{"formula": "Cd2Be2S3Se", "sg": "R3m, #160", "case": "uniaxially strained by -0.5% along [1-100]", "xc": "r²SCAN+rVV10", "strain-induced change in total energy [meV atom⁻¹]": 0.112, "σ_uniaxial (tensile > 0) [GPa]": -0.356}
{"formula": "Zr2Ti2CoIrSi4", "sg": "C222, #21", "xc": "BEEF-vdW", "volume per atom [A^3/atom]": 15.8}
{"formula": "2H-GaP", "case": "biaxially strained by +0.75% in the (10-10) plane", "xc": "r²SCAN", "calculated E_g^dir [eV]": 1.722, "experiment": "GaP (P63mc): band gap 2.19 eV (nanostructure, film, 10 K, photoluminescence excitation)"}
{"formula": "intermetallic IrNiCu", "sg": "I4mm, #107", "case": "external pressure of 7.5 GPa", "xc": "HSE06", "density of electronic states g(E) within roughly 0.2 eV on either side of the Fermi level [states/eV per atom]": 0.693, "average Fermi velocity [10⁵ m/s]": 4.007}
{"formula": "Sn2Ge2STe3", "sg": "R3m, #160", "case": "biaxially strained by +1.5% in the (0001) plane", "xc": "PBEsol", "remark": "without LO-TO splitting", "highest phonon wavenumber at q = 0 (without LO–TO splitting) [1/cm]": 195}
{"formula": "intermetallic Mo3WIr2Cu2", "sg": "C222, #21", "xc": "HSE06", "density of electronic states g(E) within roughly 0.4 eV on either side of the Fermi level [states/eV per atom]": 0.676, "maximum zone-centre vibrational frequency of the computational cell [1/cm]": 239.2, "ΔE_mix vs. I4/mmm W2IrCu and I4/mmm Mo2IrCu [meV atom⁻¹]": -4.964}
{"formula": "SiAsS", "sg": "P-1, #2", "case": "uniaxially strained by +2.4% along [100]", "xc": "rev-vdW-DF2", "softest optical mode frequency at q = 0 (negative if unstable) [1/cm]": 105.5}
{"formula": "In7As2P5", "sg": "R3m, #160", "xc": "LDA", "remark": "doubtful: the result may owe much to the strain of another method's geometry", "calculated E_gap [eV]": 0.00}
{"formula": "ordered Mg0.5Cd0.5O", "sg": "Pmmn, #59", "xc": "PBEsol", "isotropic aggregate V_S [km/s]": 3.380, "Debye temperature from elastic constants [K]": 501.5}
{"formula": "strontium zinc indium silicide SrZnInSi2", "sg": "Imm2, #44", "xc": "PBEsol", "softest optical mode frequency at q = 0 (negative if unstable) [1/cm]": 70.35, "λ": 0.502, "electronic mean free path at T = 300 K [nm]": 9.315}
{"formula": "Tl2SCl4IBr", "sg": "I4mm", "xc": "AM05", "calculated E_g^dir [eV]": 1.639}
{"formula": "barium magnesium oxide BaMgO2", "sg": "P4/nmm, #129", "xc": "MACE-MPA-0 (machine-learned potential)", "remark": "without LO-TO splitting", "highest phonon wavenumber at q = 0 (without LO–TO splitting) [1/cm]": 501}